ZrGa (Pnma) was studied in PET-MAD-S 1.6 (machine-learned potential), where its formation enthalpy equals -0.7 eV/atom.

An isolated sheet of InSe (+2% in-plane biaxial strain) was studied in PET-OMat-S (machine-learned potential), where its lowest q = 0 optical phonon frequency ν_opt (minus sign if imaginary) equals 61.76 cm-1.

Al4Mn (R-3m) (under 4.5 GPa) was studied in MACE-MPA-0 (machine-learned potential), where its volume equals 15 Å³/atom.

Within SevenNet-l3i5 (machine-learned potential), beta-brass (CuZn) (Pm-3m) (-2.4% biaxial strain in the (110) plane) is found to have a strain-induced change in total energy of 7.648 meV/atom and a half-trace of the in-plane stress tensor (compression negative) of -4.216 GPa.

In experiments on unstrained SiO2 (Cc), the volume is 14.74 Å³/atom (diffraction). Within rev-vdW-DF2, SiO2 (Cc) (-3.6% uniaxial strain parallel to [010]) is found to have a volume of 14 Å³/atom.

Ga (Cmce) was studied in PET-OMat-S (machine-learned potential), where its lowest q = 0 optical phonon frequency ν_opt (minus sign if imaginary) equals 62.96 cm-1.

Within MACE-MPA-0 (machine-learned potential), ScAl2Sb3 (P-6m2) is found to have a K0 of 53 GPa.

TaZrSi2 (R-3m) (fixed TaNbSi2 cell) was studied in revPBE, where its density of states at the Fermi level equals 0.588 states/eV per atom and its average Fermi velocity equals 5.190 10⁵ m/s.

Within RPBE, YGaAl2O6 (Cm) (fixed InGaAl2O6 cell) is found to have a calculated energy band gap of 3.6 eV.

Measurements on CdTe (F-43m) find a shear modulus of 14 GPa (polycrystal, 298 K), a Young's modulus of 37.3 GPa, a C11 of 53 GPa (zincblende), a C12 of 37.4 GPa (single crystal, 300 K) and a C44 of 20.18 GPa (zinc blende, 298 K). sphalerite-type CdTe was studied in DFT (PBE), where its modulus of rigidity (Hill average) equals 13.35 GPa, its Hill Young's modulus EH equals 35.57 GPa, its single-crystal elastic constant C11 equals 46.35 GPa, its single-crystal elastic constant C12 equals 29.93 GPa and its single-crystal elastic constant C44 equals 18.48 GPa.

CdGe2SnTe5 (P3m1) was studied in rev-vdW-DF2, where its ρ equals 6.519 g cm⁻³, its average nearest-neighbour interatomic distance equals 2.947 angstrom, its cell parameter a equals 4.276 angstrom, its c-axis lattice parameter equals 16.32 angstrom and its average distance from the Cd site to its 3 nearest neighbors equals 2.890 angstrom.

Within PBEsol+SOC, BaAu5 (P6/mmm) (+3% uniaxial strain parallel to [1-100]) (remark: doubtful: the k-mesh, or the interpolation on it, may be too coarse) is found to have an electronic density of states near the Fermi level (within about 0.2 eV) of 0.443 states/eV per atom.

Within PBE+D3, rock-salt CaS (+0.75% equibiaxial strain in (001)) (remark: doubtful) is found to have a me* of 0.42 m_0.

CsRbMg2I6 (P-6m2) was studied in DFT (PBE), where its orientationally averaged effective hole mass (harmonic average) equals 1.051 m_0.

Within PBE+D3(BJ), Tl2Ga2P2SbAs (Pmm2) (remark: doubtful: it includes the strain energy of another functional's geometry) is found to have a formation enthalpy of 0.0 eV/atom.

Within PBE+U, Mg2Fe2OF6 (Fd-3m) is found to have a volume of 12 Å³/atom.